At the r²SCAN+rVV10 level, Y10Ga3Te3 [P-62m] shows a mean atomic volume of 26.4 Å3/atom.
At the r²SCAN level, NaTlO2 [R-3m] shows a mean atomic volume of 13.4 Å3/atom.
According to HSE06+D3, Ruddlesden-Popper Ba2SnO4 [I4/mmm] has a mean atomic volume of 15.8 Å3/atom. When it is measured, the volume is 16.17 Å³/atom (diffraction).
At the r²SCAN level, LaSn2 [Cmmm] shows a mean atomic volume of 29.7 Å3/atom.
At the r²SCAN+rVV10 level, chalcopyrite InGaP2 [I-42d] shows a mean atomic volume of 22.6 Å3/atom.
At the r²SCAN level, NdCu4Ag [F-43m] shows a mean atomic volume of 15.4 Å3/atom.
At the r²SCAN level, CsBiMo2O8 [Pccm] shows a mean atomic volume of 16.8 Å3/atom.
At the r²SCAN level, Zr4NiP [P4/mcc] shows a mean atomic volume of 18.6 Å3/atom.